First-principles data

| formula | symmetry | method | G-modulus [GPa] | modulus of elasticity in tension [GPa] | experimental value |
|---|---|---|---|---|---|
| TaNb<sub>5</sub>Se<sub>8</sub> | Pm, No. 6 | DFT-r2SCAN | 46 | 115 | - |
| Hf5Te4 | I4/m | DFT-PBEsol | 42 | 109 | - |
| Fe2CoNiSb8 | P-1 | DFT-r2SCAN | 66 | 161 | - |
| BaFe<sub>2</sub>As<sub>2</sub> | I4/mmm, No. 139 | DFT-r2SCAN | 36 | 90 | - |
| ZrNiPd<sub>2</sub> | P6<sub>3</sub>/mmc, No. 194 | DFT-r2SCAN | 72 | 190 | - |
| CuTe | P6<sub>3</sub>mc, No. 186 | r²SCAN+rVV10 | 11 | 30 | - |
| Cs₂RbLi₂Te₂ | I4/mmm, #139 | r²SCAN+rVV10 | 7 | 17 | - |
| LuHf<sub>2</sub>TaC<sub>4</sub> | R-3m, No. 166 | DFT-r2SCAN | 183 | 435 | - |
| Mg3Si2 | P4/mbm | DFT-r2SCAN | 39 | 96 | - |
| TaW2MoTcO15 | P-1 | DFT-r2SCAN | 21 | 48 | - |
| CaO | P6<sub>3</sub>/mmc, No. 194 | DFT-r2SCAN | 74 | 182 | CaO (B1, Fm-3m): shear modulus 80.59 GPa; CaO (Fm-3m): Young's modulus 181 GPa (polycrystal, 273 K) |
| Lu<sub>3</sub>CuO<sub>6</sub> | P-1, No. 2 | r²SCAN+U | 76 | 197 | - |
| half-Heusler TaIrSn | - | r²SCAN+rVV10 | 85 | 224 | - |
| Sc<sub>4</sub>P<sub>3</sub> | R-3m, No. 166 | DFT-r2SCAN | 50 | 122 | - |
| LuHf<sub>2</sub>Os<sub>6</sub> | R-3m, No. 166 | DFT-r2SCAN | 85 | 232 | - |
| SnO<sub>2</sub> | P2<sub>1</sub>/c, No. 14 | r²SCAN+rVV10 | 94 | 244 | SnO2 (P42/mnm): shear modulus 98 GPa (polycrystal, ultrasonic), Young's modulus 236 GPa (298 K) |
| Ni<sub>3</sub>Pt | P6<sub>3</sub>/mmc, No. 194 | DFT-r2SCAN | 81 | 214 | - |
| NbMo<sub>4</sub>As<sub>4</sub> | I4/m, No. 87 | DFT-r2SCAN | 92 | 232 | - |
| BiZn<sub>7</sub>O<sub>3</sub>F<sub>13</sub> | P2<sub>1</sub>/m, No. 11 | r²SCAN+rVV10 | 39 | 106 | - |
| LaIr | Cmcm, No. 63 | r²SCAN+rVV10 | 25 | 69 | - |
| α-V2O5 | Pmmn | r²SCAN+U | 35 | 88 | - |
| SnGe<sub>7</sub> | P-43m, No. 215 | DFT-r2SCAN | 48 | 116 | - |
| Ga2Si5O13 | C2/c | r²SCAN+rVV10 | 174 | 437 | - |
| LuB<sub>2</sub>C<sub>2</sub> | P4/mbm, No. 127 | DFT-r2SCAN | 129 | 316 | - |